DFT results

MgP<sub>2</sub> in Pna2<sub>1</sub>, vanadium-on-P substitution by the study of a defect (r2SCAN, against HSE06's band edges) → defect formation energy E<sub>f</sub> (E<sub>F</sub> at midgap, most favorable chemical potentials) 3.81 eV, formation energy of the defect on its preferred site (Fermi level at midgap, most favourable chemical potentials) 3.81 eV
DyNbO4 in C2/c by r2SCAN → mean atomic volume 12 Å^3/atom
TiO<sub>2</sub> in P3<sub>2</sub>21, ion: Cu, by: interstitial, directions: 1 by a learned potential (on structures that it relaxed and DFT didn't) → lowest barrier to long-range interstitial Cu migration from a machine-learned interatomic potential 0.17 eV
Zn<sub>2</sub>BaSi<sub>2</sub>O<sub>7</sub> in Cmcm by r2SCAN → rigidity modulus 30 GPa, Young modulus 81 GPa
CuSbS in Pnma, (301) surface by r2SCAN+rVV10 → surface energy σ 0.5 J/m²
tetragonal In<sub>2</sub>S<sub>3</sub>, Zr<sub>In</sub> defect by a hydrogen-like model (on r2SCAN's band mass) (remark: a hydrogen-like estimate) → depth of the defect donor level from the conduction band edge (HSE06 hybrid functional) 0.02 eV, HSE06 depth of the defect's deepest level from the nearer band edge 0.02 eV
B-type Sc<sub>2</sub>O<sub>3</sub>, Ca<sub>Sc</sub> defect by the study of a defect (r2SCAN, against HSE06's band edges, with one trapped carrier's self-interaction removed) → defect formation energy E<sub>f</sub> (E<sub>F</sub> at midgap, most favorable chemical potentials) 0.28 eV
Gd2Mo3O12 in P-421m by r2SCAN+U (remark: the magnetic order is undecided) → net spin moment 0.0 μ_B/atom
Sc<sub>7</sub>AsS<sub>5</sub> in Cmcm by r2SCAN+rVV10 → rigidity modulus 57 GPa, Young modulus 146 GPa
Cu2CdGeTe3S in Cm, (10-1) surface by r2SCAN (remark: may be polar) → surface energy σ 0.4 J/m²
Ga<sub>2</sub>CuAsSe<sub>2</sub> in I-4m2 by the study of doping limits (r2SCAN, against HSE06's band edges) → depth of the n-type pinning level below the bottom of the conduction band 0.02 eV, p-type doping limit above the VBM -0.13 eV, larger of the doping-limit offsets E<sub>C</sub> − E<sub>lim</sub>(n) and E<sub>lim</sub>(p) − E<sub>V</sub> 0.02 eV
columbite Nb<sub>2</sub>MnO<sub>6</sub> by r2SCAN → mean atomic volume 12 Å^3/atom; vs measured: volume = 11.73 Å³/atom (diffraction)
Mg<sub>2</sub>SrAs<sub>2</sub> in P-3m1 by r2SCAN → minimum directional electron effective mass 0.28 m_0, electron effective mass in the heaviest direction 1.88 m_0, energy of the next band above the CBM at the same k-point, relative to the CBM 2.21 eV, smallest vertical gap to the next band up among states near the conduction band edge 1.34 eV, magnitude of the exchange splitting of the conduction band edge 0.00 eV, hole effective mass in the lightest direction 0.62 m_0
GaZn<sub>2</sub>O<sub>2</sub>N in Cmc2<sub>1</sub> by r2SCAN → rigidity modulus 60 GPa, Young modulus 161 GPa
ZnPbF<sub>6</sub> in R-3 by HSE06 → calculated E<sub>g</sub>^dir 4.13 eV, calculated energy gap including spin-orbit interaction 4.14 eV
lead-tin yellow type I (SnPb<sub>2</sub>O<sub>4</sub>) in P4<sub>2</sub>/mbc by r2SCAN+rVV10 → mean atomic volume 17 Å^3/atom
AgIn2AsSe2 in I-4m2 by r2SCAN+rVV10 → theoretical density 5.67 g/cm3, decomposition energy (negative if stable) 13 meV atom⁻¹, E<sub>coh</sub> 3.25 eV/atom
Zn2GeSiP4 in I-4 by HSE06 → calculated E<sub>g</sub>^dir 2.09 eV, calculated energy gap including spin-orbit interaction 1.93 eV, theoretical density 3.76 g/cm3, decomposition energy (negative if stable) 0 meV atom⁻¹
Ca3Au3In in Cmcm, (130) surface by r2SCAN → WF 3.3 eV
SrCa<sub>6</sub>O<sub>17</sub>P<sub>4</sub>(11-26) slab in R-3m by r2SCAN → surface energy σ 0.9 J/m²
Al<sub>31</sub>InGe<sub>16</sub>S<sub>16</sub> in P2 by r2SCANh → ΔH<sub>f</sub> -0.5 eV/atom
orthorhombic NiMo<sub>2</sub>B<sub>2</sub> by PBEsol → rigidity modulus 196 GPa, Young modulus 489 GPa
Ti<sub>9</sub>ScN<sub>9</sub> in P-1 by r2SCAN → B<sub>0</sub> 259 GPa
PmI<sub>3</sub> in P6<sub>3</sub>/mmc, V<sub>I</sub> defect by the study of a defect in DD-RSH-CAM (with r2SCAN+rVV10's lattice and size correction) (remark: 4f levels left out) → DD-RSH-CAM energy separation between the deepest defect level and the nearer of the VBM and CBM 0.95 eV, DD-RSH-CAM depth of the anion-vacancy donor level below the CBM 0.95 eV